Computed values

We ran LDA on NiAl2S4 in C2/m (on the lattice of NiGa2S4) and found that its net magnetic moment is 0.00 μB per atom. We ran LDA on orthorhombic W₂TiCr₃ in Amm2 and found that its density of states within about 0.2 eV of the Fermi level is 0.551 states/eV per atom. As measured, ZnSe0.5Te0.5 (alloy, F-43m) has a band gap of 2.12 eV. When Zn2SeTe in P3m1 is calculated with r2SCAN, the theoretical band gap is 1.01 eV. When hexagonal diamond Si in P6₃/mmc (ε_[0001] = -0.5%, uniaxial) is calculated with WC, the lowest optical phonon at the zone centre (negative if imaginary) is 89.18 cm⁻¹. When CdZn3Se3Te in Cm (+3% uniaxial strain along [001], other dimensions held) is calculated with Stillinger-Weber (force field) (remark: without LO-TO splitting), the highest zone-center phonon frequency is 311 cm⁻¹. When tetragonal TiTaGe in P4/nmm is calculated with HSE06, the formation energy is -0.51 eV per atom. When monoclinic ZrWTi₂Si₄ in Pm is calculated with r2SCAN+SOC, the density of states within about 0.2 eV of the Fermi level is 0.514 states/eV per atom. We ran rev-vdW-DF2 on triclinic Ag₂CdGeSe₂S₂ in P1 and found that its hole mass (harmonic mean over directions) is 0.244 m_e. When SrHfO3 in R3c (on the lattice of CaHfO3) is calculated with PBEsol, the mean distance to the nearest neighbour is 2.116 Å and the mean distance from the Sr site to its 6 nearest neighbours is 2.652 Å. When orthorhombic Mg₂PN₃ in Cmc2₁ (under biaxial strain of +2% in the (100) plane) is calculated with PBEsol, the energy relative to the unstrained cell is 7.389 meV/atom and the mean in-plane stress, positive in tension is 5.591 GPa. When trigonal BaIrSiO₆ in P312 is calculated with PBEsol, the density of states within about 0.2 eV of the Fermi level is 0.617 states/eV per atom, the spin polarisation near the Fermi level is 28.69 % and the largest spin moment on one atom is 0.566 μB. We ran HSE06 on hexagonal ordered CaAg₄Zn₀.₅Hg₀.₅ in P-6m2 and found that its theoretical band gap is 0.00 eV. When NaAg2ScCl6 in R-3 (+1% uniaxial strain along [1-100]) is calculated with r2SCAN, the volume is 24.0 Å³ per atom. When MgCd3S4 in P3m1 is calculated with MGGAC, the theoretical band gap is 2.56 eV. When unstrained Cu3SbS4 (I-42m) is measured, the volume is 19.49 Å³/atom (diffraction). We ran r2SCAN on famatinite (Cu₃SbS₄) (under biaxial strain of +1.6% in the (100) plane) and found that its volume is 19.6 Å³ per atom. When monoclinic LuScAu₂O₆ in P2/m (under biaxial strain of +1.5% in the (100) plane) is calculated with HISS, the theoretical band gap is 2.46 eV. We ran HSE06 on tetragonal WPtNi in I4mm and found that its density of states within about 0.2 eV of the Fermi level is 0.577 states/eV per atom and its mean Fermi velocity is 5.758 10⁵ m/s. When rhombohedral Pb₄MgS₅ in R-3m (external pressure of 0.5 GPa) is calculated with HSE06, the volume is 24.5 Å³ per atom. We ran r2SCAN on FeIn in Cmmm and found that its density of states within about 0.4 eV of the Fermi level is 0.568 states/eV per atom, its spin polarisation near the Fermi level is -40.39 % and its largest spin moment on one atom is 2.670 μB. When tetragonal MgZn₂O₃ in I4/mmm (under biaxial strain of +0.75% in the (001) plane) is calculated with PBEsol, the energy relative to the unstrained cell is 0.590 meV/atom and the mean in-plane stress, positive in tension is 1.852 GPa. We ran HSE06 on CaCuO2 in P4/mmm (-1.6% biaxial strain in the (110) plane) and found that its density of states within about 0.2 eV of the Fermi level is 0.138 states/eV per atom. We ran PBEsol on orthorhombic Y₄CS₂ in Cmmm and found that its density of states within about 0.2 eV of the Fermi level is 0.565 states/eV per atom, its shear modulus (Hill average) is 54.00 GPa, its Young's modulus (Hill average) is 133.4 GPa, its Poisson's ratio (Hill average) is 0.235, its longitudinal speed of sound in a polycrystal is 5.779 km/s and its transverse speed of sound in a polycrystal is 3.400 km/s. We ran r2SCAN on rhombohedral NaCaCdInBr₆ in R3 and found that its mean electronic relative permittivity is 3.583 and its long-wavelength refractive index (mean over directions) is 1.893. We ran MACE-MPA-0+D3(BJ) (machine-learned potential) on Zn2CdHg3O6 in P1 and found that its bulk modulus is 101 GPa. When cubic VNi₅ in F-43m (constrained to the ZrNi₅ lattice) is calculated with PBEsol, the lowest optical phonon at the zone centre (negative if imaginary) is 51.82 cm⁻¹. As measured, WS2 (R3m) at ambient pressure has a volume of 17.74 Å³/atom (diffraction). We ran r2SCAN+rVV10 on rhombohedral WS₂ (external pressure of 1.5 GPa) and found that its volume is 17.5 Å³ per atom. When tetragonal Pt₃RhCu₂Al₆ in I4mm is calculated with r2SCAN, the lowest optical phonon at the zone centre (negative if imaginary) is 53.30 cm⁻¹. We ran r2SCAN on orthorhombic CaB₂O₄ in Cccm and found that its lowest optical phonon at the zone centre (negative if imaginary) is 111.8 cm⁻¹, its mean electronic relative permittivity is 2.832 and its long-wavelength refractive index (mean over directions) is 1.683. We ran PET-MAD-S 1.6 (machine-learned potential) on trigonal Ga₄N₃As in P3m1 (uniaxial strain ∥ [1-100]: +3%, transverse dimensions constant) and found that its energy relative to the unstrained cell is 7.731 meV/atom and its uniaxial stress, positive in tension is 5.918 GPa. We ran PBEsol on monoclinic ordered Al₁.₅Ga₀.₅PBi in C2 and found that its hole mass (harmonic mean over directions) is 0.146 m_e, its shear modulus (Hill average) is 33.06 GPa, its Young's modulus (Hill average) is 84.09 GPa, its highest zone-centre vibration of the computed cell is 417.7 cm⁻¹, its energy of mixing from Al2PBi and Ga2PBi in the I-42d structure is 2.664 meV/atom and its Poisson's ratio (Hill average) is 0.272. We ran PBEsol on trigonal Hf₃C₂N in P-3m1 (+3.6% shear deformation between [0001] and [1-100]) and found that its density of states within about 0.2 eV of the Fermi level is 0.161 states/eV per atom, its energy relative to the unstrained cell is 10.23 meV/atom and its shear stress is 7.722 GPa. We ran r2SCAN on CaGaTaO5 in C2/c and found that its mean electron effective mass is 0.79 electron masses.